First-principles data

## YPSe3S in P-1
r2SCAN and r2SCAN+rVV10 results
high-frequency dielectric constant ε$_{∞}$: 5.86
ionic dielectric constant ε$_{ion}$: 2.98
refractive index: 2.42
birefringence Δn: 0.323
reflectivity below the band gap: 0.173
electronic polarizability volume: 22.9 Å³ per formula unit

## BaSi$_{2}$P$_{2}$ in No. 105
HSE06 results
high-frequency dielectric constant ε$_{∞}$: 9.14
refractive index: 3.02
birefringence Δn: 0.127
reflectivity below the band gap: 0.253
electronic polarizability volume: 20.5 Å³ per formula unit

## BaTiV2O8 in C2/m
r²SCAN results
high-frequency dielectric constant ε$_{∞}$: 4.15
ionic dielectric constant ε$_{ion}$: 16.2
refractive index: 2.04
birefringence Δn: 0.164
reflectivity below the band gap: 0.117
electronic polarizability volume: 22.5 Å³ per formula unit

## Cu$_{3}$TiO$_{4}$ in No. 10
HSE06 results
high-frequency dielectric constant ε$_{∞}$: 5.94
refractive index: 2.44
birefringence Δn: 0.286
reflectivity below the band gap: 0.175
electronic polarizability volume: 13.6 Å³ per formula unit

## ScInS$_{2}$ in No. 194
HSE06 results
high-frequency dielectric constant ε$_{∞}$: 8.91
refractive index: 2.99
birefringence Δn: 0.122
reflectivity below the band gap: 0.248
electronic polarizability volume: 15.6 Å³ per formula unit

## double perovskite Sr$_{2}$ZnMoO$_{6}$ in No. 87
HSE06 results
high-frequency dielectric constant ε$_{∞}$: 4.47
refractive index: 2.12
birefringence Δn: 0.004
reflectivity below the band gap: 0.128
electronic polarizability volume: 15.9 Å³ per formula unit

## Na$_{2}$TeO$_{3}$ (sodium tellurite) in No. 14
r²SCAN results
high-frequency dielectric constant ε$_{∞}$: 3.31
ionic dielectric constant ε$_{ion}$: 4.56
refractive index: 1.82
birefringence Δn: 0.121
reflectivity below the band gap: 0.084
electronic polarizability volume: 8.96 Å³ per formula unit

## Nb$_{12}$WO$_{33}$ in No. 5
HSE06 results
high-frequency dielectric constant ε$_{∞}$: 4.65
refractive index: 2.16
birefringence Δn: 0.031
reflectivity below the band gap: 0.134
electronic polarizability volume: 83.6 Å³ per formula unit

## Ba$_{4}$O$_{3}$ in No. 215
HSE06 results
high-frequency dielectric constant ε$_{∞}$: 13.9
refractive index: 3.72
birefringence Δn: 0.000
reflectivity below the band gap: 0.332
electronic polarizability volume: 42.4 Å³ per formula unit

## CsC$_{2}$N$_{5}$ in No. 15
HSE06 results
high-frequency dielectric constant ε$_{∞}$: 2.45
refractive index: 1.57
birefringence Δn: 0.297
reflectivity below the band gap: 0.049
electronic polarizability volume: 10.8 Å³ per formula unit

## CdZnS2 in P3m1
r²SCAN results
high-frequency dielectric constant ε$_{∞}$: 5.44
ionic dielectric constant ε$_{ion}$: 3.44
refractive index: 2.33
birefringence Δn: 0.050
reflectivity below the band gap: 0.160
electronic polarizability volume: 12.8 Å³ per formula unit

## rutile-type vanadium(II) fluoride
r2SCAN+U and HSE06 results
high-frequency dielectric constant ε$_{∞}$: 2.42
ionic dielectric constant ε$_{ion}$: 1.82
refractive index: 1.55
birefringence Δn: 0.023
reflectivity below the band gap: 0.047
electronic polarizability volume: 2.87 Å³ per formula unit

## CuInTeS in No. 9
r2SCAN and r2SCAN+rVV10 results
high-frequency dielectric constant ε$_{∞}$: 10.5
ionic dielectric constant ε$_{ion}$: 2.96
refractive index: 3.25
birefringence Δn: 0.141
reflectivity below the band gap: 0.280
electronic polarizability volume: 18.2 Å³ per formula unit

## C$_{7}$H$_{3}$KN$_{2}$O$_{6}$ in No. 15
HSE06 results
high-frequency dielectric constant ε$_{∞}$: 2.67
refractive index: 1.63
birefringence Δn: 0.348
reflectivity below the band gap: 0.058
electronic polarizability volume: 18.4 Å³ per formula unit

## BaMnV$_{2}$O$_{8}$ in No. 12
r2SCAN+U and HSE06 results
high-frequency dielectric constant ε$_{∞}$: 4.23
ionic dielectric constant ε$_{ion}$: 7.83
refractive index: 2.06
birefringence Δn: 0.191
reflectivity below the band gap: 0.119
electronic polarizability volume: 21.6 Å³ per formula unit

## Ba$_{5}$Er$_{2}$Al$_{2}$ZrO$_{13}$ in No. 194
r²SCAN results
remark: has imaginary modes
high-frequency dielectric constant ε$_{∞}$: 3.60
refractive index: 1.90
birefringence Δn: 0.002
reflectivity below the band gap: 0.096
electronic polarizability volume: 42.4 Å³ per formula unit
highest polar longitudinal optical phonon frequency: 1017 1/cm

## Sr$_{2}$BiScO$_{6}$ in No. 14
HSE06 results
high-frequency dielectric constant ε$_{∞}$: 4.11
refractive index: 2.03
birefringence Δn: 0.008
reflectivity below the band gap: 0.115
electronic polarizability volume: 16.8 Å³ per formula unit

## Bi$_{4}$Se$_{3}$S$_{3}$ in No. 26
r2SCAN and r2SCAN+rVV10 results
high-frequency dielectric constant ε$_{∞}$: 13.6
ionic dielectric constant ε$_{ion}$: 57.1
refractive index: 3.69
birefringence Δn: 0.603
reflectivity below the band gap: 0.329
electronic polarizability volume: 51.3 Å³ per formula unit

## Ag$_{2}$PbGeS$_{4}$ in No. 40
r²SCAN results
high-frequency dielectric constant ε$_{∞}$: 7.71
ionic dielectric constant ε$_{ion}$: 19.2
refractive index: 2.78
birefringence Δn: 0.081
reflectivity below the band gap: 0.221
electronic polarizability volume: 30.1 Å³ per formula unit

## BaCaN$_{4}$ in No. 5
HSE06 results
high-frequency dielectric constant ε$_{∞}$: 8.47
refractive index: 2.91
birefringence Δn: 0.692
reflectivity below the band gap: 0.239
electronic polarizability volume: 16.0 Å³ per formula unit

## Rb$_{2}$SeO$_{4}$ (rubidium selenate) in No. 62
HSE06 results
high-frequency dielectric constant ε$_{∞}$: 2.39
refractive index: 1.55
birefringence Δn: 0.009
reflectivity below the band gap: 0.046
electronic polarizability volume: 10.0 Å³ per formula unit
expt.: refractive index = 1.5582 (orthorhombic, single crystal, at 589 nm, greatest principal value)

## Zn3Al2SeS5 in R3
HSE06 results
high-frequency dielectric constant ε$_{∞}$: 4.89
refractive index: 2.21
birefringence Δn: 0.013
reflectivity below the band gap: 0.142
electronic polarizability volume: 31.5 Å³ per formula unit

## CdBeTe$_{2}$ in No. 115
HSE06 results
high-frequency dielectric constant ε$_{∞}$: 7.06
refractive index: 2.66
birefringence Δn: 0.060
reflectivity below the band gap: 0.205
electronic polarizability volume: 17.9 Å³ per formula unit

## Bi2Mo3O12 in P21/c
HSE06 results
high-frequency dielectric constant ε$_{∞}$: 4.75
refractive index: 2.18
birefringence Δn: 0.130
reflectivity below the band gap: 0.137
electronic polarizability volume: 31.8 Å³ per formula unit

## SrGeOSe$_{2}$ in No. 19
HSE06 results
high-frequency dielectric constant ε$_{∞}$: 4.48
refractive index: 2.12
birefringence Δn: 0.172
reflectivity below the band gap: 0.128
electronic polarizability volume: 16.0 Å³ per formula unit

## Bi$_{2}$Mg$_{4}$O$_{9}$ in No. 165
r²SCAN results
high-frequency dielectric constant ε$_{∞}$: 4.35
ionic dielectric constant ε$_{ion}$: 6.77
refractive index: 2.09
birefringence Δn: 0.042
reflectivity below the band gap: 0.124
electronic polarizability volume: 21.7 Å³ per formula unit

## La$_{2}$MgZnSe$_{5}$ in No. 36
HSE06 results
high-frequency dielectric constant ε$_{∞}$: 7.36
refractive index: 2.71
birefringence Δn: 0.003
reflectivity below the band gap: 0.213
electronic polarizability volume: 35.7 Å³ per formula unit

## rhombohedral Bi2Se3 in R-3m
r2SCAN and r2SCAN+rVV10 results
high-frequency dielectric constant ε$_{∞}$: 15.8
ionic dielectric constant ε$_{ion}$: 42.1
refractive index: 3.97
birefringence Δn: 0.891
reflectivity below the band gap: 0.358
electronic polarizability volume: 28.9 Å³ per formula unit
expt.: electronic permittivity = 29 (single crystal, in the basal plane, infrared optics)

## Ba$_{3}$SrSn$_{4}$O$_{12}$ in No. 47
r²SCAN results
high-frequency dielectric constant ε$_{∞}$: 4.22
ionic dielectric constant ε$_{ion}$: 18.6
refractive index: 2.05
birefringence Δn: 0.000
reflectivity below the band gap: 0.119
electronic polarizability volume: 34.4 Å³ per formula unit

## Zn$_{3}$Ti$_{2}$O$_{7}$ in No. 36
HSE06 results
high-frequency dielectric constant ε$_{∞}$: 5.10
refractive index: 2.26
birefringence Δn: 0.035
reflectivity below the band gap: 0.149
electronic polarizability volume: 16.8 Å³ per formula unit

## Sr$_{2}$Bi$_{2}$O$_{5}$ in No. 14
r²SCAN results
high-frequency dielectric constant ε$_{∞}$: 4.69
ionic dielectric constant ε$_{ion}$: 21.6
refractive index: 2.17
birefringence Δn: 0.267
reflectivity below the band gap: 0.136
electronic polarizability volume: 20.3 Å³ per formula unit

## FeS$_{6}$F$_{2}$ in No. 2
HSE06 results
high-frequency dielectric constant ε$_{∞}$: 4.31
refractive index: 2.07
birefringence Δn: 0.413
reflectivity below the band gap: 0.122
electronic polarizability volume: 20.8 Å³ per formula unit